Simulation summary

Si7C3 (space group Imm2) / GGA-PBEsol / unit-cell parameter a 3.283 Å / cell parameter along the b axis 3.476 Å / length of lattice vector c 24.89 Å / theoretical density 2.720 g/cc / average nearest-neighbor distance 2.032 Å / smallest first-neighbour distance of carbon 1.917 Å
KNiP3O9 (space group R3) / PBE+U / unit-cell parameter a 10.23 Å / length of lattice vector c 7.083 Å; vs expt.: a = 10.09, c = 6.975 Å
Ge6TeSe5 (space group Cm) / GGA-PBEsol / unit-cell parameter a 7.028 Å / cell parameter along the b axis 11.88 Å / length of lattice vector c 6.856 Å / theoretical density 5.882 g/cc / average nearest-neighbor distance 2.672 Å / ∠(a, c) of the conventional cell 109.0 °
baddeleyite-type titanium(IV) oxide, pressurized to 16 GPa / GGA-PBEsol / unit-cell parameter a 4.625 Å / cell parameter along the b axis 4.838 Å / length of lattice vector c 4.795 Å / theoretical density 5.006 g/cc / average nearest-neighbor distance 1.910 Å / smallest first-neighbour distance of titanium 1.881 Å; vs expt.: TiO2 (akaogiite, P21/c) at ambient pressure: density 4.72 g/cm³
KGdMo2O6 (space group P4/mmm) / GGA-PBE / unit-cell parameter a 3.983 Å / length of lattice vector c 7.880 Å / theoretical density 6.433 g/cc / average nearest-neighbor distance 2.134 Å
BaMgSe2 (space group R-3m), pressurized to 2 GPa / GGA-PBE / unit-cell parameter a 4.251 Å / length of lattice vector c 20.91 Å / theoretical density 4.865 g/cc / average nearest-neighbor distance 2.926 Å / smallest first-neighbour distance of barium 3.213 Å / longest Ba bond length in the first coordination shell 3.213 Å
K2PtC2 (space group P-3m1), +1% equibiaxial strain in (0001) / GGA-PBE / unit-cell parameter a 5.240 Å / length of lattice vector c 5.221 Å / theoretical density 3.977 g/cc / average nearest-neighbor distance 2.134 Å / smallest first-neighbour distance of platinum 1.972 Å / longest Pt bond length in the first coordination shell 1.972 Å; vs expt.: unstrained K2PtC2 (P-3m1): a = 5.094, c = 5.227 Å (4 K, neutron powder diffraction)
GeSiCSn (space group Pmm2) / GGA-PBE / unit-cell parameter a 3.268 Å / cell parameter along the b axis 4.003 Å / length of lattice vector c 5.642 Å / theoretical density 5.207 g/cc / average nearest-neighbor distance 2.133 Å / smallest first-neighbour distance of germanium 2.419 Å
rutile tin(IV) oxide / GGA-PBEsol / unit-cell parameter a 4.762 Å / length of lattice vector c 3.206 Å / theoretical density 6.885 g/cc / average nearest-neighbor distance 2.062 Å; vs expt.: a = 4.737, c = 3.186 Å (rutile, low temperature), density 6.8 g/cm³ (cassiterite (rutile type))
GdRhC2 (space group P4_1) / PBE+U / unit-cell parameter a 3.841 Å / length of lattice vector c 15.36 Å
HfZr3Si4 (space group Pm) / GGA-PBEsol / unit-cell parameter a 5.260 Å / cell parameter along the b axis 3.767 Å / length of lattice vector c 6.915 Å / theoretical density 6.840 g/cc / average nearest-neighbor distance 2.582 Å / ∠(a, c) of the conventional cell 90.09 °
Ti4MnAs (space group P4/mcc) / GGA-PBE / unit-cell parameter a 5.975 Å / length of lattice vector c 5.429 Å
GeCSi6 (space group Cm), -2.4% biaxial strain in the (100) plane / r²SCAN / unit-cell parameter a 13.00 Å / cell parameter along the b axis 3.574 Å / length of lattice vector c 6.032 Å / theoretical density 3.014 g/cc / average nearest-neighbor distance 2.122 Å / smallest first-neighbour distance of silicon 1.919 Å
Cd2Zn2S3Se (space group P3m1) / GGA-PBEsol / unit-cell parameter a 3.977 Å / length of lattice vector c 13.25 Å / theoretical density 4.856 g/cc / average nearest-neighbor distance 2.405 Å
alpha-tin(II) oxide (space group P4/nmm), -1.5% equibiaxial strain in (001) / rev-vdW-DF2 / unit-cell parameter a 3.788 Å / length of lattice vector c 4.906 Å / theoretical density 6.356 g/cc / average nearest-neighbor distance 2.231 Å / smallest first-neighbour distance of tin 2.231 Å / longest Sn bond length in the first coordination shell 2.231 Å; vs expt.: unstrained SnO (P4/nmm): density 6.45 g/cm³ (given as specific gravity); unstrained SnO (tetragonal PbO (B10) type, P4/nmm): a = 3.804, c = 4.826 Å
Hf2Ti3CN4 (space group R3m) / GGA-PBE / unit-cell parameter a 3.117 Å / length of lattice vector c 37.83 Å / theoretical density 8.896 g/cc / average nearest-neighbor distance 2.182 Å / smallest first-neighbour distance of carbon 2.168 Å / longest C bond length in the first coordination shell 2.233 Å